Simulation summary

η-carbide-type Ti4Ni2O; r2SCAN+rVV10; density of states within about 0.4 eV of the Fermi level: 0.758 states/eV per atom; spin polarisation near the Fermi level: 20.99 %; largest spin moment on one atom: 0.445 μB
cadmium arsenide (CdAs2) (Pna2_1); PET-OMAD-S+D3(BJ) (machine-learned potential); formation energy: 0.08 eV/atom; vs measured: CdAs2 (I4122): formation enthalpy = -4.2 kcal/mol, or -0.0607 eV/atom (298 K)
intermetallic Ca2Pt2In (C2/c), (010) surface plane, 5.6 Å thick; HSE; calculated band gap: 0.00 eV
indium gallium antimonide (InGaSb2) (Pm), neutral vacancy on the indium sublattice (V_In) (site 3 of 3), supercell size: 24 atoms, reference: pure elements; PET-OMat-S (machine-learned potential); formation energy: 1.96 eV
Sn3Ge12Si (P3m1), neutral fluorine interstitial (F_i), supercell size: 48 atoms, reference: pure elements; vdW-DF-cx (remark: doubtful: it includes the strain energy of another functional's geometry); formation energy: -2.73 eV
intermetallic Ca3ZnAl3Sn2 (P-62m), (10-10) surface plane, 12.6 Å thick; r²SCAN; density of states within about 0.2 eV of the Fermi level: 0.358 states/eV per atom
intermetallic Mg2La3In (P4/mmm), (110) surface plane, 5.5 Å thick; GGA-PBEsol; density of states within about 0.2 eV of the Fermi level: 1.110 states/eV per atom
CrNbCN (R3m); r2SCAN+rVV10; density of states within about 0.4 eV of the Fermi level: 0.205 states/eV per atom; spin polarisation near the Fermi level: -61.32 %; largest spin moment on one atom: 2.237 μB
potassium thallium gold telluride (KTlAu2Te2) (P-3m1), neutral vacancy on the gold sublattice (V_Au), supercell size: 24 atoms, reference: pure elements; r²SCAN; formation energy: 0.13 eV
ScV4Ru5 (P4/mmm), (110) surface, 6.4 Å film; HISS; density of states within about 0.2 eV of the Fermi level: 0.483 states/eV per atom
intermetallic CoPdNi (P3m1); MACE-MPA-0 (machine-learned potential); shear modulus (Hill average): 73.57 GPa; Young's modulus (Hill average): 194.5 GPa; elastic constant C11: 300.1 GPa; elastic constant C12: 151.8 GPa; elastic constant C13: 105.8 GPa; elastic constant C33: 311.7 GPa
KMgSbCl6 (P312), (11-20) surface plane, 10.0 Å thick; r2SCAN+D3(BJ); electron affinity: 3.77 eV
Sr2CaMoO6 (P21/c), K substituting for Sr, 1 in 8; HSE (remark: doubtful); calculated widest gap near the Fermi level: 2.164 eV; vs measured: undoped Sr2CaMoO6 (P21/c): optical gap = 2.7 eV (at room temperature, from the onset of optical absorption)
manganese gallium germanide (MnGaGe) (I4/mmm), (001) surface plane, 11.5 Å thick; r²SCAN (remark: doubtful); work function: 4.86 eV
Pt2Co2SiGe (P4mm); PBEsol+DMFT; largest lasting moment of a d shell in the paramagnet: 0.351 μB; largest instantaneous moment of a d shell: 1.405 μB
intermetallic WCoPt2 (I4/mmm), (100) surface plane, 7.5 Å thick; r²SCAN; surface energy: 2.43 J/m2
zirconium gold germanide (ZrAuGe2) (P4/nmm); r²SCAN; lattice constant a: 3.908 Å; lattice constant c: 9.497 Å
Zn4S2SeTe (P3m1); HSE; calculated widest gap near the Fermi level: 1.262 eV; calculated gap between filled and empty levels: 1.262 eV
intermetallic SrAg2Zn2 (P4/nmm), (100) surface plane, 8.9 Å thick; HISS; work function: 3.42 eV
TiAu2Al (Fm-3m), Cu substituting for Au, 1 in 16; GGA-PBEsol; density of states within about 0.4 eV of the Fermi level: 0.639 states/eV per atom
HfSbS4 (C2/m), sheet, 2 layers; HSE06+D3(BJ); density of states within about 0.2 eV of the Fermi level: 0.272 states/eV per atom
intermetallic HfFeCoGa (F-43m), germanium dopant on a gallium site (Ge_Ga), substituted fraction x = 1/8; r²SCAN; density of states within about 0.4 eV of the Fermi level: 0.532 states/eV per atom
lanthanum tin selenide (La2SnSe5) (Pbam); r²SCAN; lattice constant a: 8.307 Å; lattice constant b: 11.86 Å; lattice constant c: 4.210 Å; density: 6.338 g/cm³; mean distance to the nearest neighbour: 2.822 Å; shortest distance between two atoms: 2.706 Å; vs measured: La2SnSe5 (tetragonal): density = 6.23 g/cm³
Sr3MoO6 (R-3), Sc substituting for Sr, 1 in 12; DD-RSH-CAM (remark: doubtful); calculated widest gap near the Fermi level: 3.375 eV
nickel silicide (Ni2Si) (Pmmn), (010) surface plane, 3.8 Å thick; r²SCAN; work function: 4.96 eV; vs measured: Ni2Si (Pnma): work function = 4.94 eV
intermetallic Pt3Ni (Pmmm), (110) surface plane, 8.8 Å thick; r2SCAN+rVV10; density of states within about 0.2 eV of the Fermi level: 0.972 states/eV per atom; spin polarisation near the Fermi level: -30.61 %; largest spin moment on one atom: 1.161 μB
scandium tantalum carbide (Sc2Ta3C4) (C2/m), (001) surface plane, 13.7 Å thick; optB88-vdW; density of states within about 0.2 eV of the Fermi level: 0.365 states/eV per atom
intermetallic SrCuBi (P6_3/mmc), cobalt dopant on a copper site (Co_Cu), substituted fraction x = 1/8; vdW-DF (remark: doubtful: the moment doesn't fit the electron count, so bands are partly filled on this k-mesh); calculated gap between filled and empty levels: 0.000 eV
intermetallic CaZn2Sn2 (P4/nmm), neutral zinc on the tin site (Zn_Sn) (4-fold site), supercell size: 30 atoms, reference: pure elements; r²SCAN (remark: doubtful); formation energy: -0.24 eV
Ti4SnC2P (P-6m2), W substituting for Ti (site 2 of 2), 1 in 16; GGA-PBEsol; substitution energy: 1.37 eV
intermetallic Ag3In (Pmmn); HSE; density of states within about 0.2 eV of the Fermi level: 0.281 states/eV per atom
intermetallic Sr4Ca3Au2 (C2/m); r2SCAN+SOC; density of states within about 0.4 eV of the Fermi level: 0.906 states/eV per atom